Computed values

chalcopyrite copper indium diselenide by r2SCAN+rVV10 => V/N 24.2 Å³/atom; vs experiment: volume 24.24 Å³/atom (diffraction)
Lu5Ni2Sb (I4/mcm) by r2SCAN+rVV10 => V/N 22.0 Å³/atom
KZnBN2 (P4/mmm) by HSE06 => V/N 21.9 Å³/atom
ThIrSi2 (Cmcm) by r²SCAN => V/N 18.8 Å³/atom
MgGa2SiN4 (I-42m) by HSE06 => V/N 10.9 Å³/atom
sodium thioarsenate (Na3AsS4) (Pmn21) by PBEsol => V/N 23.5 Å³/atom
La4NiTl12 (Im-3m) by r²SCAN => V/N 27.3 Å³/atom
WSi2P4 (P63/mmc) by r2SCAN+rVV10 => V/N 18.6 Å³/atom